PET-OMAD-S (machine-learned potential) run on cadmium thiogallate (CdGa2S4) finished: volume = 22.2 Å³ per atom [experiment: volume = 22.37 Å³/atom (diffraction)]